KAgNpS3 (Cmcm): theory against experiment

Volume: calculated: DFT-r2SCAN 25.16 Å³/atom | expt.: 24.65 Å³/atom (296 K, diffraction)